Calculated properties

crystal; symmetry; system; method; remark; result; experiment
MgSnO2; P4mm; on the lattice of CdSnO2; PBE+D3(BJ); -; "mean distance to the nearest neighbour 2.080 Å; mean distance from the Mg site to its 4 nearest neighbours 2.026 Å"; -
GeZnO2; P3m1; -; PBE; doubtful; hole mass (harmonic mean over directions) 0.693 m_e; -
rutile PtO2; P4_2/mnm; -; SevenNet-l3i5 (machine-learned potential); -; energy of formation -0.43 eV per atom; PtO2 (phase not stated): formation enthalpy -133.3 kJ/mol, or -0.4605 eV/atom
FeCoPtNi; Pmmm; +1% biaxial strain in the (001) plane; PBEsol; -; "lattice constant a 3.627 Å; lattice constant b 3.651 Å; lattice constant c 3.658 Å; density 12.63 g/cm³; mean distance to the nearest neighbour 2.573 Å; shortest distance from Fe to its first shell of neighbours 2.573 Å"; -
hcp Ag; P63/mmc; -; LDA; -; volume 16.1 Å³ per atom; volume 17.81 Å³/atom (diffraction)
WSe2; -; two-dimensional (2D) nanosheet, on the lattice of WS2; PBE0@PBE; -; theoretical band gap 2.59 eV; -
InGaTe2; I4/mcm; at 4 GPa, started as P4/ncc; r²SCAN; -; volume 27.2 Å³ per atom; -
ZrWSi2; Pmmm; -; vdW-DF-cx; -; mean Fermi velocity 5.464 10⁵ m/s; -
V4Sb2O9; Pbam; -; PBE+U; -; volume 14.2 Å³ per atom; -
CaMg3O8; R-3; -; PBE; -; energy of formation -1.70 eV per atom; -
Sc2InN3; P4/mmm; +4.5% uniaxial strain along [001], other dimensions held; MACE-MPA-0 (machine-learned potential); without LO-TO splitting; top optical phonon 510 cm⁻¹; -
AlVO4; I4_1/a; -; PBEsol+U; -; hole mass (harmonic mean over directions) 1.492 m_e; -
As4Se3S3; -; two-dimensional (2D) nanosheet, +1% uniaxial strain along a shortest lattice vector; HSE06; -; theoretical smallest direct gap 3.101 eV; -
Cr2BiBr2I; Pmm2; -; rev-vdW-DF2; -; theoretical band gap 0.00 eV; -
GdFeInO4; I4mm; -; PBEsol; -; "density of states within about 0.2 eV of the Fermi level 0.349 states/eV per atom; spin polarisation near the Fermi level -70.25 %; largest spin moment on one atom 6.760 μB"; -
MoCoCu2; Amm2; -; PBE; -; theoretical band gap 0.00 eV; -
ScAlO3; R32; +2% biaxial strain in the (0001) plane; PBE; -; "energy relative to the unstrained cell 10.09 meV/atom; mean in-plane stress, positive in tension 7.940 GPa"; -
B2 HfCo; Pm-3m; -; MS2; "not the ground state; doubtful"; net moment 0.50 μB per atom; -
HgSO4; F-43m; at 8 GPa; PBEsol; -; hole mass (harmonic mean over directions) 4.211 m_e; -
CsCaH3; Pm-3m; +1% biaxial strain in the (111) plane; r2SCAN+D4; -; "lowest optical phonon at the zone centre (negative if imaginary) 113.5 cm⁻¹; mean electronic relative permittivity 3.215; long-wavelength refractive index (mean over directions) 1.793; birefringence (extraordinary less ordinary index) 0.000"; -
NaAg4P2; R-3m; -; PBE+D3(BJ); -; theoretical band gap 0.00 eV; -
InB2Sb2As; Imm2; -; PET-OMat-S (machine-learned potential); -; bulk modulus 75 GPa; -
HfZr2TiN4; P2/m; -; PET-OMAD-S (machine-learned potential); -; energy relative to the Cmmm order -17.52 meV/atom; -
CsCl-type IrAl; -; at 5 GPa; PBE; -; volume 13.4 Å³ per atom; -